First-principles data

SevenNet-0+D3(BJ) (machine-learned potential) run on trigonal CIPSe [P-31c], (0001) biaxial strain, ε = +0.75% finished: volume = 22.6 Å³ per atom
DFT (PBE) run on Sn3Se2Te [P-3m1], -1.5% biaxial strain in the (0001) plane finished: volume = 28.9 Å³ per atom
Tersoff (force field) run on rhombohedral GeSi13 [R3m], -3% [1-100] uniaxial strain finished: volume = 19.9 Å³ per atom
DFT (PBE) run on tetragonal Sr2Co2O5 [P4/mmm], nonmagnetic calculation finished: volume = 12.1 Å³ per atom; vs observed: Sr2Co2O5 (Ima2): volume = 13.36 Å³/atom (diffraction)
DFT (PBEsol) run on Sc5Al3N8 [R-3m], -3% uniaxial strain along [1-100] finished: volume = 9.9 Å³ per atom
DFT (PBE) run on orthorhombic PdNiGeSi [Pmn21], (100) biaxial strain, ε = -1% finished: volume = 14.4 Å³ per atom
DFT-LDA run on MgCdNi4O8 [F-43m] finished: volume = 10.0 Å³ per atom
SevenNet-l3i5+D3(BJ) (machine-learned potential) run on orthorhombic BaSrZrHfO6 [Pmmm], at 7.5 gigapascals finished: volume = 14.0 Å³ per atom
PET-OMat-S (machine-learned potential) run on trigonal In4SbAs3 [P3m1] finished: volume = 31.4 Å³ per atom
DFT (PBEsol) run on Ba2ZrSnO6 [P4/mmm], at 8 GPa finished: volume = 13.8 Å³ per atom
DFT (r2SCAN) run on orthorhombic SrPbTi2O6 [Imm2], -1.5% [001] uniaxial strain finished: volume = 12.1 Å³ per atom
DFT (PBEsol) run on trigonal copper dialuminide [P-3m1] finished: volume = 14.3 Å³ per atom; vs observed: CuAl2 (I4/mcm): volume = 14.96 Å³/atom (diffraction)
DFT (PBE) run on PbSnCSe [R3m], at 2 GPa finished: volume = 26.6 Å³ per atom
SevenNet-l3i5 (machine-learned potential) run on orthorhombic KNaBi2Hf4O12 [Pmm2], (100) biaxial strain, ε = -0.5% finished: volume = 14.2 Å³ per atom
PET-OMat-S (machine-learned potential) run on orthorhombic iron diantimonide [Pnnm], initial symmetry Pnnm finished: volume = 20.4 Å³ per atom; vs observed: volume = 20.32 Å³/atom (diffraction)
PET-OMat-S (machine-learned potential) run on trigonal InB3N2P2 [P3m1] finished: volume = 11.4 Å³ per atom
DFT (PBEsol) run on rock salt tin telluride finished: volume = 30.9 Å³ per atom; vs observed: volume = 31.11 Å³/atom (diffraction)
DFT (PBEsol) run on tetragonal BaFe2PAs [I4mm] finished: volume = 18.0 Å³ per atom
RPBE run on cubic Li2AgSb [Fm-3m] finished: volume = 18.6 Å³ per atom; vs observed: Li2AgSb (F-43m): volume = 17.83 Å³/atom (diffraction)
PET-MAD-S 1.6 (machine-learned potential) run on monoclinic PtPd2NiSi4 [Pm], at 6 gigapascals finished: volume = 13.7 Å³ per atom
DFT-LDA run on orthorhombic HfTaNb2N4 [Pmm2], (001) biaxial strain, ε = -1.5% finished: volume = 10.3 Å³ per atom
PET-OMat-S (machine-learned potential) run on bcc silver finished: volume = 17.9 Å³ per atom; vs observed: Ag (Fm-3m): volume = 17.05 Å³/atom (293 K, diffraction)
DFT-LDA run on rock salt silver fluoride finished: volume = 13.8 Å³ per atom; vs observed: volume = 14.89 Å³/atom (diffraction)
PET-OMat-S (machine-learned potential) run on trigonal NbSiC2 [P3m1] finished: volume = 12.4 Å³ per atom